formula & symmetry & system & theory & remark & result & expt. \\
\hline
MnBi2O6 & P-31m & - & HISS & not the ground state; doubtful & largest normal-mode wavenumber at the simulation cell's Brillouin-zone center 630.5 cm^-1 & - \\
cubic TaNb₆Zn & Pm3̄, #200 & - & MACE-MPA-0 (machine-learned potential) & without LO-TO splitting & top zone-centre optical mode 220 cm^-1 & - \\
monoclinic LiO & C2/m, #12 & uniaxial ε_[010] = -3.6%, ε⊥ = 0 & DFT-r2SCAN & - & computed minimum direct energy gap 3.389 eV & unstrained LiO (P63/mmc): optical gap 3.0 eV (powder, 295 K, UV/Vis diffuse reflectance) \\
monoclinic Mg₂Sc₂MoWO₈ & C2/m, #12 & - & r2SCAN+D3(BJ) & not the ground state; doubtful: the cells may be in different spin or electronic states, so their differences needn't come from the stated change & formation enthalpy -2.79 eV per atom & - \\